Fr5Zr2Br2F11 in I4/mmm by r²SCAN → volume 28.1 Å³ per atom
TlAuTe2 in Cmcm, no spin by r2SCAN+rVV10 → volume 31.1 Å³ per atom
CaAc2S4 in Pbam by r²SCAN → volume 27.9 Å³ per atom
Cu3Co3O8 in Imm2 by r²SCAN → volume 9.6 Å³ per atom
Li3Ga in Fm-3m by r²SCAN → volume 15.9 Å³ per atom
K2C3O7 in C2 by PBEsol → volume 14.4 Å³ per atom
Li5OI3 in P4/m by PBE → volume 20.9 Å³ per atom
NaSbF6 (sodium hexafluoroantimonate) in R-3 by r²SCAN → volume 15.2 Å³ per atom; vs observed: NaSbF6 (Fm-3m): volume 17.13 Å³/atom (diffraction)
IrCd2 in Cmcm by r²SCAN → volume 20.9 Å³ per atom
Sr2MnTcO6 in I4/m by r²SCAN → volume 11.6 Å³ per atom
P2O2F4 in Cm by PBE+D3 → volume 16.6 Å³ per atom
CsNiBr3 (cesium nickel bromide) in Pm-3m by r2SCAN+rVV10 → volume 27.5 Å³ per atom; vs observed: CsNiBr3 (P63/mmc): volume 29.66 Å³/atom (100 K, diffraction)
EuMn2P2 in P-3m1 by r²SCAN → volume 19.9 Å³ per atom
TlFeS2 in I-42d by r²SCAN → volume 25.1 Å³ per atom; vs observed: TlFeS2 (C2/m): volume 23.69 Å³/atom (diffraction)
CsBa2ZrS4F in I4/mcm by r²SCAN → volume 29.6 Å³ per atom
Cs2Ba(O2)2 in Fddd by r²SCAN → volume 25.6 Å³ per atom
LiLuW2O8 in P2/c by r²SCAN → volume 11.9 Å³ per atom
RbPaS3 in Pnma by r²SCAN → volume 29.8 Å³ per atom
Ta4V3W6Al3 in Pmm2 by r²SCAN → volume 15.7 Å³ per atom
Mg5S3Cl4 in C2/m, no spin by r²SCAN → volume 20.5 Å³ per atom
Fe11Co3Pd2 in Pm-3m by r²SCAN → volume 12.2 Å³ per atom
Ba3Fe2O6 in Imm2 by r2SCAN+U → volume 15.7 Å³ per atom
Cs2Ni2PdS4 in Fmmm by r2SCAN+rVV10 → volume 24.2 Å³ per atom
NdMnIr3B in P6/mmm by r²SCAN → volume 15.6 Å³ per atom
ThCu2P2 in P-3m1 by r²SCAN → volume 18.1 Å³ per atom; vs observed: volume 18.18 Å³/atom (diffraction)
Li3TlO3 in P-31m by HSE06 → volume 10.6 Å³ per atom
Ti4Co2N in Fd-3m by r²SCAN → volume 12.6 Å³ per atom
CuBr2 (copper(II) bromide) in C2/m by r2SCAN+D4 → volume 25.5 Å³ per atom; vs observed: volume 25.58 Å³/atom (293 K, diffraction)
BaMg2Sb2 in I4/mmm by r2SCAN+rVV10 → volume 30.5 Å³ per atom; vs observed: BaMg2Sb2 (P-3m1): volume 31.92 Å³/atom (diffraction)
Sc2CBi in P63/mmc by r²SCAN → volume 18.8 Å³ per atom
YCu4Au in F-43m by r²SCAN → volume 14.7 Å³ per atom
W2Mn3B5 in Amm2 by r²SCAN → volume 9.4 Å³ per atom